1. tetragonal InAlP₂ (space group P4̄m2, #115), uniaxially strained by -0.8% along [110]: DFT-PBEsol unit-cell parameter a 3.997 Å, unit cell dimension c 5.682 Å, D_calc 3.726 g/cm3, average distance from each atom to its closest neighbor 2.418 Å, shortest P–neighbor distance in the first coordination shell 2.382 Å, largest P–ligand distance in the first coordination shell 2.526 Å
2. β-PbO₂ (space group P4₂/mnm, #136): DFT-r2SCAN unit-cell parameter a 4.993 Å, unit cell dimension c 3.413 Å, D_calc 9.336 g/cm3, average distance from each atom to its closest neighbor 2.170 Å, average nearest-neighbor distance around Pb (CN = 6) 2.178 Å [observed: a = 4.961, c = 3.385 Å (β, rutile structure, powder diffraction), density = 9.4 g/cm³ (298 K)]
3. rhombohedral RbO₃Cl (space group R3m, #160): DFT-PBEsol unit-cell parameter a 6.009 Å, unit cell dimension c 8.283 Å, D_calc 3.249 g/cm3, average distance from each atom to its closest neighbor 1.807 Å [observed: a = 6.09, c = 8.13 Å (G0_7 type), density = 3.19 g/cm³ (hexagonal)]
4. cubic RuTe₂ (space group Pa3̄, #205): DFT-PBEsol unit-cell parameter a 6.375 Å, D_calc 9.132 g/cm3, average distance from each atom to its closest neighbor 2.637 Å [observed: a = 6.391 Å (pyrite), density = 9.066 g/cm³ (pyrite)]
5. β-Li₃Sb: DFT-PBEsol unit-cell parameter a 6.489 Å, D_calc 3.465 g/cm3, average distance from each atom to its closest neighbor 2.810 Å [observed: a = 6.572 Å (β, BiF3 type, low-temperature phase, below 923 K), density = 3.34 g/cm³ (β, X-ray density)]
6. hexagonal WC, at 2.5 gigapascals: DFT-PBEsol unit-cell parameter a 2.892 Å, unit cell dimension c 2.823 Å, D_calc 15.91 g/cm3, average distance from each atom to its closest neighbor 2.186 Å, shortest W–neighbor distance in the first coordination shell 2.186 Å, largest W–ligand distance in the first coordination shell 2.186 Å [observed: WC (hP2, P-6m2) at ambient pressure: a = 2.91 Å; WC (simple hexagonal, P-6m2) at ambient pressure: density = 15.7 g/cm³]
7. layered LiRhO₂ (space group R3̄m, #166): DFT-PBEsol unit-cell parameter a 3.050 Å, unit cell dimension c 13.91 Å, D_calc 6.304 g/cm3, average distance from each atom to its closest neighbor 2.082 Å, shortest Rh–neighbor distance in the first coordination shell 2.053 Å, largest Rh–ligand distance in the first coordination shell 2.053 Å [observed: a = 3.018, c = 14.2 Å (powder)]
8. C15 ZrZn2 (space group Fd-3m): DFT-PBEsol unit-cell parameter a 7.278 Å, D_calc 7.648 g/cm3, average distance from each atom to its closest neighbor 2.721 Å, shortest Zn–neighbor distance in the first coordination shell 2.573 Å, largest Zn–ligand distance in the first coordination shell 2.573 Å [observed: a = 7.396 Å (C15 Cu2Mg type), density = 7.16 g/cm³ (cubic)]
9. tetragonal TiTaC₂ (space group I4₁/amd, #141): DFT-PBEsol unit-cell parameter a 4.370 Å, unit cell dimension c 8.752 Å, D_calc 10.05 g/cm3, average distance from each atom to its closest neighbor 2.173 Å
10. tetragonal NiSi₃P₄ (space group I4̄2m, #121), +2% equibiaxial strain in (001): DFT-PBEsol unit-cell parameter a 5.266 Å, unit cell dimension c 10.15 Å, D_calc 3.148 g/cm3, average distance from each atom to its closest neighbor 2.205 Å, shortest P–neighbor distance in the first coordination shell 2.156 Å, largest P–ligand distance in the first coordination shell 2.296 Å [observed: unstrained NiSi3P4 (tetragonal famatinite type, I-42m): a = 5.155, c = 10.345 Å (300 K, powder XRD)]
11. NaCl-type SrSe: DFT-PBEsol unit-cell parameter a 6.204 Å, D_calc 4.634 g/cm3, average distance from each atom to its closest neighbor 3.102 Å, shortest Sr–neighbor distance in the first coordination shell 3.102 Å, largest Sr–ligand distance in the first coordination shell 3.102 Å [observed: a = 6.24 Å (NaCl type), density = 4.54 g/cm³]
12. Ba2NCl (space group R-3m): DFT-r2SCAN unit-cell parameter a 4.100 Å, unit cell dimension c 22.86 Å, D_calc 4.851 g/cm3, average distance from each atom to its closest neighbor 2.923 Å
13. rock-salt BaO: DFT-PBEsol unit-cell parameter a 5.489 Å, D_calc 6.158 g/cm3, average distance from each atom to its closest neighbor 2.745 Å, average nearest-neighbor distance around Ba (CN = 6) 2.745 Å [observed: a = 5.539 Å (NaCl type, 298 K), density = 5.992 g/cm³]
14. nantokite (CuCl): DFT-PBEsol unit-cell parameter a 5.296 Å, D_calc 4.428 g/cm3, average distance from each atom to its closest neighbor 2.293 Å, average nearest-neighbor distance around Cl (CN = 4) 2.293 Å [observed: a = 5.406 Å (γ, cubic, 298 K), density = 4.139 g/cm³ (sphalerite, 298 K, X-ray density)]
15. MgCu2-type BaPt₂: DFT-PBEsol unit-cell parameter a 7.892 Å, D_calc 14.26 g/cm3, average distance from each atom to its closest neighbor 2.951 Å [observed: a = 7.92 Å (powder)]
16. MgZnSSe (space group Pmm2), +0.8% biaxial strain in the (010) plane: DFT-PBEsol unit-cell parameter a 3.987 Å, unit-cell parameter b 3.972 Å, unit cell dimension c 5.711 Å, D_calc 3.685 g/cm3, average distance from each atom to its closest neighbor 2.405 Å, shortest Se–neighbor distance in the first coordination shell 2.440 Å
17. tetragonal PtCu (space group I4₁/amd, #141): DFT-PBEsol unit-cell parameter a 3.756 Å, unit cell dimension c 7.586 Å, D_calc 16.05 g/cm3, average distance from each atom to its closest neighbor 2.656 Å [observed: PtCu (rhombohedral mineral, R-3m): density = 15.63 g/cm³ (calculated from X-ray cell)]
18. Nb2GaC MAX phase (space group P63/mmc): DFT-PBEsol unit-cell parameter a 3.118 Å, unit cell dimension c 13.47 Å, D_calc 7.837 g/cm3, average distance from each atom to its closest neighbor 2.329 Å [observed: a = 3.13, c = 13.56 Å (powder), density = 7.73 g/cm³]
19. SrSi (space group Cmcm): DFT-PBEsol unit-cell parameter a 4.741 Å, unit-cell parameter b 11.27 Å, unit cell dimension c 4.003 Å, D_calc 3.593 g/cm3, average distance from each atom to its closest neighbor 2.843 Å [observed: a = 4.826, b = 11.337, c = 4.052 Å (on the paper's own axes), density = 3.47 g/cm³ (CrB type (CaSi isotype), single crystal, X-ray density)]
20. hexagonal VB₂, at 10 gigapascals: DFT-PBEsol unit-cell parameter a 2.954 Å, unit cell dimension c 2.947 Å, D_calc 5.409 g/cm3, average distance from each atom to its closest neighbor 1.888 Å, shortest V–neighbor distance in the first coordination shell 2.254 Å, largest V–ligand distance in the first coordination shell 2.254 Å [observed: VB2 (P6/mmm) at ambient pressure: a = 3.006, c = 3.056 Å; VB2 (hexagonal, P6/mmm) at ambient pressure: density = 5.066 g/cm³]
21. rock-salt BaSe (space group Fm-3m), at 3 GPa: DFT-PBEsol unit-cell parameter a 6.411 Å, D_calc 5.453 g/cm3, average distance from each atom to its closest neighbor 3.205 Å, shortest Se–neighbor distance in the first coordination shell 3.205 Å, largest Se–ligand distance in the first coordination shell 3.205 Å, volume change -6.236 % [observed: BaSe (Fm-3m) at ambient pressure: a = 6.6 Å; BaSe (cubic, Fm-3m) at ambient pressure: density = 5.02 g/cm³ (298 K)]
22. cubic Sr (space group Fm3̄m, #225): DFT-PBEsol unit-cell parameter a 5.921 Å, D_calc 2.803 g/cm3, average distance from each atom to its closest neighbor 4.187 Å [observed: a = 6.085 Å (α, fcc, 298 K), density = 2.6 g/cm³ (α, 300 K)]
23. T2-MgAl2C2 (space group P-3m1): DFT-PBEsol unit-cell parameter a 3.376 Å, unit cell dimension c 5.771 Å, D_calc 2.982 g/cm3, average distance from each atom to its closest neighbor 2.102 Å, shortest Mg–neighbor distance in the first coordination shell 2.492 Å, largest Mg–ligand distance in the first coordination shell 2.806 Å [observed: a = 3.368 Å]
24. BeTe (space group F-43m), at 6 GPa: DFT-PBEsol unit-cell parameter a 5.457 Å, D_calc 5.584 g/cm3, average distance from each atom to its closest neighbor 2.363 Å, shortest Be–neighbor distance in the first coordination shell 2.363 Å, largest Be–ligand distance in the first coordination shell 2.363 Å, volume change -8.072 % [observed: BeTe (sphalerite, F-43m) at ambient pressure: a = 5.626 Å (298 K); BeTe (zincblende, F-43m) at ambient pressure: density = 5.09 g/cm³ (calculated (X-ray) density)]